Q: What does GFN1-xTB (tight binding) give for GaN (+1% biaxial strain in the (0001) plane)?
A: The volume is 13.2 Å³ per atom.
Experimentally, unstrained GaN (P63mc) has a volume of 11.52 Å³/atom (diffraction).

Q: What does DFT (LDA) give for tetragonal perovskite TiBaO3 (remark: without LO-TO splitting)?
A: The highest zone-center phonon frequency is 507 cm⁻¹.
In experiments on TiBaO3 (P4mm), the highest zone-centre phonon is 520 cm⁻¹ (tetragonal perovskite, powder, 300 K, Raman spectroscopy).

Task: estimate the DFT-PBE result for ordered Hf0.6Ti0.4N in #166.
Answer: lattice constant a 3.148 Å, lattice constant c 38.09 Å, density 10.68 g/cm³, mean distance to the nearest neighbour 2.204 Å, shortest distance from Ti to its first shell of neighbours 2.179 Å and longest distance from Ti to its first shell of neighbours 2.198 Å

Q: What does DFT (LDA) give for TiVSi2 in #47?
A: The volume is 13.1 Å³ per atom.

Q: What does DFT-r2SCAN give for Sb in #221 (at 0.5 GPa)?
A: The bulk modulus is 66 GPa.
In the lab, Sb (R-3m) at ambient pressure shows a bulk modulus of 42 GPa (298 K).

Task: estimate the MACE-MPA-0 (machine-learned potential) result for TiSnO3 in #38.
Answer: formation energy -2.43 eV per atom

Q: What does DFT (LDA) give for BiAg2PO6 in #146 (-1.2% uniaxial strain along [0001])?
A: The volume is 12.0 Å³ per atom.

Task: estimate the DFT-r2SCAN result for TiSiC2 in #160 (remark: doubtful: it includes the strain energy of another functional's geometry).
Answer: formation energy -0.23 eV per atom

Q: What does DFT-PBEsol give for CoRuSi2Sb2 in #160 (+0.5% biaxial strain in the (0001) plane)?
A: The lattice constant a is 4.180 Å, the lattice constant c is 20.41 Å, the density is 7.412 g/cm³, the mean distance to the nearest neighbour is 2.523 Å, the shortest distance from Co to its first shell of neighbours is 2.491 Å and the longest distance from Co to its first shell of neighbours is 2.555 Å.

Task: estimate the DFT-PBEsol result for CdNaSb in #62.
Answer: lowest optical phonon at the zone centre (negative if imaginary) 33.79 cm⁻¹

Q: What does SevenNet-0 (machine-learned potential) give for AlV3O6 in R3?
A: The shear modulus (Hill average) is 41.31 GPa, the Young's modulus (Hill average) is 115.2 GPa, the elastic constant C11 is 248.1 GPa, the elastic constant C12 is 174.7 GPa, the elastic constant C13 is 136.3 GPa and the elastic constant C33 is 245.5 GPa.

Task: estimate the rev-vdW-DF2 result for Sn5CdMg2Se8 in #6.
Answer: lattice constant a 9.981 Å, lattice constant b 4.136 Å, lattice constant c 11.29 Å, density 5.196 g/cm³, mean distance to the nearest neighbour 2.697 Å and β of the conventional cell 108.1 °

Q: What does DFT-r2SCAN give for ordered NiGe0.25Si0.75 in #146 (-1.2% biaxial strain in the (0001) plane)?
A: The density of states within about 0.2 eV of the Fermi level is 0.327 states/eV per atom, the energy relative to the unstrained cell is 2.931 meV/atom and the mean in-plane stress, positive in tension is -3.427 GPa.

Task: estimate the SevenNet-l3i5 (machine-learned potential) result for ordered Ga0.5Al0.5N in #156 (on the lattice of InAlN2).
Answer: elastic constant C44 81.36 GPa, Poisson's ratio (Hill average) 0.146, longitudinal speed of sound in a polycrystal 7.475 km/s, transverse speed of sound in a polycrystal 4.813 km/s and elastic Debye temperature 664.1 K

Q: What does GFN1-xTB (tight binding) give for ordered W0.5Mo0.5Se2 in #187 (-2.25% uniaxial strain along [0001])?
A: The volume is 19.0 Å³ per atom.

Q: What does DFT-PBEsol give for Th2SbPTe2 in #115 (on the lattice of Th2AsPTe2)?
A: The density of states within about 0.2 eV of the Fermi level is 0.393 states/eV per atom.

Q: What does DFT-HSE06 give for a two-dimensional structure of InSe (+1% uniaxial strain along a shortest lattice vector)?
A: The electron affinity is 3.42 eV.

Task: estimate the DFT-r2SCAN result for NiPtCo2Ge8 in #12 (+0.8% biaxial strain in the (001) plane).
Answer: lattice constant a 13.53 Å, lattice constant b 4.068 Å, lattice constant c 6.944 Å, density 8.403 g/cm³, mean distance to the nearest neighbour 2.436 Å and shortest distance from Pt to its first shell of neighbours 2.562 Å

Q: What does DFT-PBE give for TaWMoN3 in R3?
A: The density of states within about 0.2 eV of the Fermi level is 0.483 states/eV per atom.

Q: What does PW91 give for AgSnAs in P42/mmc?
A: The density of states within about 0.2 eV of the Fermi level is 0.307 states/eV per atom.

Q: What does DFT-r2SCAN give for IrTiSi2 in #47?
A: The formation energy is -0.53 eV per atom.

Task: estimate the PET-OMAD-S (machine-learned potential) result for Pt2LiZn in P4/mmm.
Answer: formation energy -0.53 eV per atom

Task: estimate the DFT-PBEsol result for Ga2AlP3 in #119 (+3% biaxial strain in the (001) plane).
Answer: mean electron effective mass 0.33 electron masses

Task: estimate the PBE+D3 result for tetragonal AgI in P4/nmm.
Answer: lowest optical phonon at the zone centre (negative if imaginary) 10.83 cm⁻¹